According to rev-vdW-DF2, orthorhombic ordered VS$_{0.5}$Se$_{1.5}$ (Pmn2$_{1}$) ((001) plane strained biaxially by +3%, remaining dimensions unchanged) has a calculated bandgap of 0.00 eV.

According to LC-ωPBE, trigonal Ca$_{2}$HgO$_{3}$ (P$\bar{3}$m1) has a calculated bandgap of 7.73 eV.

According to HSE06 hybrid DFT, orthorhombic MgZn$_{2}$SSe$_{2}$ (Cmc2$_{1}$) has a calculated bandgap of 3.21 eV.

At the evGW0@r2SCAN level, tetragonal ordered In$_{0.75}$Al$_{0.25}$As$_{0.5}$Sb$_{0.5}$ (P$\bar{4}$m2) (with the lattice vectors of In$_{3}$AlP$_{2}$Sb$_{2}$) shows a calculated bandgap of 0.98 eV.

According to rev-vdW-DF2, trigonal ordered HfS$_{0.5}$Te$_{1.5}$ (P$\bar{3}$m1) has a calculated bandgap of 0.00 eV.

According to r2SCAN+SOC, tetragonal LaCuAuGe$_{2}$ (I$\bar{4}$m2) has a calculated bandgap of 0.00 eV.

According to DFT-LDA, tetragonal Zr$_{4}$MoN$_{4}$ (I4/m) (-0.75% (001) biaxial strain) has a calculated bandgap of 0.00 eV.

According to N12-SX, trigonal AcCuTeO$_{6}$ (P312) has a calculated bandgap of 2.59 eV.

According to HSE06 hybrid DFT, tetragonal WNi$_{8}$ (I4/mmm) (+2.4% strain along the [100] axis, no transverse cell relaxation) has a calculated bandgap of 0.00 eV.

At the HSE06 hybrid DFT level, tetragonal MgIn$_{2}$Te$_{4}$ (I422) (at 4 gigapascals) shows a calculated bandgap of 0.00 eV.

At the HSE06 hybrid DFT level, trigonal ordered Ga$_{0.5}$Al$_{0.5}$P$_{0.25}$As$_{0.75}$ (P3m1) (-1% [0001] uniaxial strain) shows a calculated bandgap of 1.82 eV.

According to HSE06 hybrid DFT, trigonal Cr$_{2}$PdTe$_{6}$ (P$\bar{3}$1m) (-0.5% [11$\bar{2}$0] uniaxial strain) has a calculated bandgap of 0.00 eV.

According to DFT-LDA, CdPb4S5 (I4/mmm) (on the lattice of CdPb4Se5) has a calculated bandgap of 0.66 eV.

At the vdW-DF3-opt1 level, monoclinic Y$_{2}$Cr$_{2}$B$_{3}$ (C2/m) (with the lattice vectors of Y$_{2}$Cr$_{2}$C$_{3}$) shows a calculated bandgap of 0.00 eV.

According to HSEsol, tetragonal GeSe$_{2}$ (P4$_{1}$2$_{1}$2) has a calculated bandgap of 1.77 eV. When GeSe2 (amorphous) is measured, the optical gap is 2.1 eV (298 K).

At the r2SCAN meta-GGA level, orthorhombic TaMoRh$_{8}$ (Cmmm) (-2% (001) biaxial strain) shows a calculated bandgap of 0.00 eV.

According to HSE06 hybrid DFT, Sr2FeAsO6 (I4/m) (spins alternating (110) planes) has a calculated bandgap of 3.25 eV.

At the HSEsol level, triclinic KGaBr$_{6}$ (P1) (with the lattice vectors of RbGaBr$_{6}$) shows a calculated bandgap of 3.37 eV.

According to r2SCAN0, monoclinic Mg$_{3}$Sn$_{4}$GeO$_{8}$ (Pm) has a calculated bandgap of 2.08 eV.

According to r2SCAN+D3(BJ), cubic Xe (Fm$\bar{3}$m) has a calculated bandgap of 6.94 eV. In experiments on Xe (solid, Fm-3m), the band gap is 9.28 eV (exciton absorption spectrum).

At the r2SCAN meta-GGA level, rhombohedral AlB$_{4}$Sb$_{3}$As$_{2}$ (R3m) shows a calculated bandgap of 0.00 eV.

According to HSE12, Rh4Cu2In2BC (I4/mmm) (+2.25% shear strain between [110] and [001]) has a calculated bandgap of 0.00 eV.

At the WC level, monoclinic Sr$_{4}$Tl$_{2}$Ge$_{2}$BiAs (Pm) shows a calculated bandgap of 0.00 eV.

At the vdW-DF3-opt1 level, orthorhombic SnS (Imm2) (+2% [001] uniaxial strain) shows a calculated bandgap of 0.00 eV. Experiment gives unstrained SnS (alpha-SnS, orthorhombic Pnma) a band gap of 1.05 eV.